* AuKO (I4/mmm, tetragonal): DFT (PBEsol) θ$_D$^el 182.9 K
* Cd$_2$Pt$_4$Y$_3$Ca (C2, monoclinic): GAM density of electronic states g(E) within roughly 0.2 eV on either side of the Fermi level 0.580 states/eV per atom
* BiVNbTi (I4/mmm, tetragonal), biaxial ε$_∥$ = +1%, (100) plane: PET-OMAD-S (machine-learned potential) (remark: without LO-TO splitting) top zone-centre optical mode 235 cm^-1
* V$_2$Nb$_2$GeSi (P4mm, tetragonal): optB86b-vdW atomic volume 15.1 Å³ per atom
* GaTlSSe (R3m, rhombohedral): rVV10 (remark: without LO-TO splitting) top zone-centre optical mode 264 cm^-1
* rhombohedral Bi$_2$Te$_3$, under uniaxial strain of -1.5% in the [11$\bar{2}$0] direction: rev-vdW-DF2 lowest q = 0 optical phonon frequency ν$_{opt}$ (minus sign if imaginary) 40.67 cm^-1
* SnGe6Pb (R3m): HSE06 hybrid DFT heat of formation 0.16 eV/atom
* Lu3Cu2AgO6 (C2/m): HSE06 hybrid DFT Cu–neighbour distance averaged over the 2 closest atoms 1.847 Å, Ag–neighbour distance averaged over the 2 closest atoms 2.014 Å
* CuAlN (P4/nmm, tetragonal), pressure: 12 GPa: CHGNet 0.3.0 (machine-learned potential) (remark: without LO-TO splitting) top zone-centre optical mode 634 cm^-1
* MgZnNa2F6 (Fm-3m): LAK calculated bandgap energy 5.46 eV
* Ti$_2$C (Pbcn, orthorhombic): PBEsol+DMFT maximum dynamically screened moment of a d shell in the paramagnetic state 0.088 Bohr magnetons, instantaneous d-shell moment (maximum over sites) 1.581 Bohr magnetons, effective mass enhancement 1.154
* gamma-InSe (R3m, rhombohedral), under uniaxial strain of -3% in the [1$\bar{1}$00] direction: DD-RSH-CAM calculated bandgap energy 1.69 eV [lab value: unstrained InSe (layered bulk crystal, polytype not specified, R3m): band gap = 1.35 eV (optical transmission)]
* AlPtO$_2$ (R$\bar{3}$m, rhombohedral): DFT (PBEsol) elastic constant C$_{33}$ 729.5 GPa, elastic constant C$_{44}$ 69.22 GPa, Poisson's ratio (Voigt–Reuss–Hill average) 0.287, longitudinal sound velocity v$_l$ (polycrystalline) 6.181 km s⁻¹, S-wave velocity of the polycrystalline material 3.379 km s⁻¹, θ$_D$^el 515.3 K
* NbCs$_3$SeTe$_3$ (R3m, rhombohedral): HSE06 hybrid DFT calculated bandgap energy 2.13 eV
* HfAu$_2$Rb$_2$S$_4$ (C222, orthorhombic): HSE06 hybrid DFT calculated minimum direct band gap 2.274 eV
* KVI3 (P63/mmc): MACE-MPA-0 (machine-learned potential) (remark: not the ground state; without LO-TO splitting) top zone-centre optical mode 215 cm^-1
* Ca2RhZn3 (R-3m): PET-MAD-S 1.6 (machine-learned potential) (remark: without LO-TO splitting) top zone-centre optical mode 220 cm^-1
* half-Heusler IrTiAs, biaxial ε$_∥$ = -0.5%, (001) plane: r2SCAN meta-GGA calculated minimum direct band gap 1.141 eV
* SrCdNBr (R-3m): r2SCAN meta-GGA lowest q = 0 optical phonon frequency ν$_{opt}$ (minus sign if imaginary) 13.83 cm^-1, ⟨ε$_∞$⟩ 5.754, static refractive index n(0) averaged over directions 2.399
* FePt5 (Cmmm): PET-OMat-S (machine-learned potential) (remark: without LO-TO splitting) top zone-centre optical mode 191 cm^-1
* InAlO3 (P63/mmc), at 3 GPa: r2SCAN meta-GGA (remark: without LO-TO splitting) top zone-centre optical mode 800 cm^-1
* ZrHfSe$_2$Te$_2$ (P$\bar{3}$m1, trigonal): rVV10 (remark: without LO-TO splitting) top zone-centre optical mode 232 cm^-1
* PdY$_3$Ba (Pm$\bar{3}$m, cubic): r2SCAN meta-GGA atomic volume 35.4 Å³ per atom
* Ga$_2$ReMnSi$_2$ (Imma, orthorhombic): DFT (PBEsol) heat of formation -0.34 eV/atom
* SnZrSi2O7 (C2): mTASK calculated minimum direct band gap 4.508 eV
* Al$_4$HgAs$_4$Se (R3m, rhombohedral), cell parameters taken from HgGa$_4$As$_4$Se: HSE06 hybrid DFT calculated minimum direct band gap 1.890 eV
* Y$_4$C$_3$ (I$\bar{4}$3d, cubic): DFT (PBEsol) bulk modulus B$_0$ 86 GPa
* BiCaBaBr (R$\bar{3}$m, rhombohedral): DFT (PBEsol) hole eff. mass (directional harmonic avg.) 1.362 m_e, polycrystalline shear modulus in the Voigt-Reuss-Hill approximation 12.86 GPa, E$_{Hill}$ 33.59 GPa, elastic constant C$_{11}$ 45.29 GPa, elastic constant C$_{12}$ 24.84 GPa, elastic constant C$_{13}$ 20.87 GPa
* BiHgSrK (F$\bar{4}$3m, cubic): DFT (PBEsol) lowest q = 0 optical phonon frequency ν$_{opt}$ (minus sign if imaginary) 39.55 cm^-1, n$_e$ − n$_o$ 0.000
* ScYN$_2$ (Cmmm, orthorhombic): MS0 (remark: doubtful: it includes the strain energy of another functional's geometry) heat of formation -1.90 eV/atom
* Cr$_2$HfN (P4/nmm, tetragonal), cell parameters taken from HfV$_2$N: PBEsol+DMFT calculated bandgap energy 0.00 eV
* Cu3SbS4 (P-43m): r2SCAN meta-GGA (remark: doubtful) lowest q = 0 optical phonon frequency ν$_{opt}$ (minus sign if imaginary) 75.34 cm^-1